{"compound": "Cu2ZrGa", "space_group": "Fm-3m", "method": "isotropic Eliashberg theory in PBEsol", "T_c (isotropic Migdal–Eliashberg) [K]": 0.6}
{"compound": "In2IrLi", "space_group": "Fm-3m", "method": "isotropic Eliashberg theory in PBEsol", "T_c (isotropic Migdal–Eliashberg) [K]": 0.1}
{"compound": "BaIr2P2", "space_group": "I4/mmm", "method": "isotropic Eliashberg theory in PBEsol", "T_c (isotropic Migdal–Eliashberg) [K]": 1.8, "observed": "superconducting temperature 2.1 K (by resistivity and magnetisation, on a polycrystal)"}
{"compound": "MoHfB2", "space_group": "Amm2", "method": "isotropic Eliashberg theory in PBEsol", "T_c (isotropic Migdal–Eliashberg) [K]": 0.0}
{"compound": "Th2La", "space_group": "R-3m", "method": "isotropic Eliashberg theory in PBEsol", "T_c (isotropic Migdal–Eliashberg) [K]": 2.9}
{"compound": "Al2ZnLi", "space_group": "P4/mmm", "method": "isotropic Eliashberg theory in PBEsol", "T_c (isotropic Migdal–Eliashberg) [K]": 0.3}
{"compound": "Cu2KAs2", "space_group": "I4/mmm", "method": "isotropic Eliashberg theory in PBEsol", "T_c (isotropic Migdal–Eliashberg) [K]": 0.0}
{"compound": "CdHgLi2", "space_group": "Fm-3m", "method": "isotropic Eliashberg theory in PBEsol", "T_c (isotropic Migdal–Eliashberg) [K]": 0.8}
{"compound": "In2Rh3Se2", "space_group": "R-3m", "method": "isotropic Eliashberg theory in r2SCAN", "T_c (isotropic Migdal–Eliashberg) [K]": 0.9}
{"compound": "Ti2Be2Ge", "space_group": "Cmmm", "method": "isotropic Eliashberg theory in PBEsol", "T_c (isotropic Migdal–Eliashberg) [K]": 0.0}
{"compound": "Rh2S", "space_group": "Fm-3m", "method": "isotropic Eliashberg theory in PBEsol", "T_c (isotropic Migdal–Eliashberg) [K]": 7.3}
{"compound": "Heusler InCu2Lu", "method": "isotropic Eliashberg theory in r2SCAN", "T_c (isotropic Migdal–Eliashberg) [K]": 0.0}
{"compound": "TiPd3Zn2H", "space_group": "P4/mmm", "method": "isotropic Eliashberg theory in PBEsol", "T_c (isotropic Migdal–Eliashberg) [K]": 0.1}
{"compound": "LaPtSi", "space_group": "P63/mmc", "method": "isotropic Eliashberg theory in PBEsol", "T_c (isotropic Migdal–Eliashberg) [K]": 8.7, "observed": "LaPtSi (tI12, I41md): superconducting temperature 3.48 K"}
{"compound": "Mo5Re3", "space_group": "Im-3m", "method": "isotropic Eliashberg theory in PBEsol", "T_c (isotropic Migdal–Eliashberg) [K]": 15.4}
{"compound": "OsRuSi2", "space_group": "Fm-3m", "method": "isotropic Eliashberg theory in PBEsol", "T_c (isotropic Migdal–Eliashberg) [K]": 0.0}
{"compound": "TcIrB4", "space_group": "Pmm2", "method": "isotropic Eliashberg theory in PBEsol", "T_c (isotropic Migdal–Eliashberg) [K]": 5.8}
{"compound": "hexagonal zirconium monophosphide", "method": "isotropic Eliashberg theory in PBEsol", "T_c (isotropic Migdal–Eliashberg) [K]": 0.0}
{"compound": "TlLu", "space_group": "Pm-3m", "method": "isotropic Eliashberg theory in PBEsol", "T_c (isotropic Migdal–Eliashberg) [K]": 0.3}
{"compound": "GaPtBa2", "space_group": "Amm2", "method": "isotropic Eliashberg theory in PBEsol", "T_c (isotropic Migdal–Eliashberg) [K]": 3.0}
{"compound": "NbZrB2", "space_group": "Amm2", "method": "isotropic Eliashberg theory in PBEsol", "T_c (isotropic Migdal–Eliashberg) [K]": 0.0}
{"compound": "BiPdTe", "space_group": "P3m1", "method": "isotropic Eliashberg theory in PBEsol", "T_c (isotropic Migdal–Eliashberg) [K]": 2.2, "observed": "BiPdTe (cobaltite type, P213): superconducting temperature 1.2 K (approximate)"}
{"compound": "Al6TiLi", "space_group": "Fm-3m", "method": "isotropic Eliashberg theory in PBEsol", "T_c (isotropic Migdal–Eliashberg) [K]": 0.0}
{"compound": "PdMg2Si2", "space_group": "I4_1/amd", "method": "isotropic Eliashberg theory in PBEsol", "T_c (isotropic Migdal–Eliashberg) [K]": 2.5}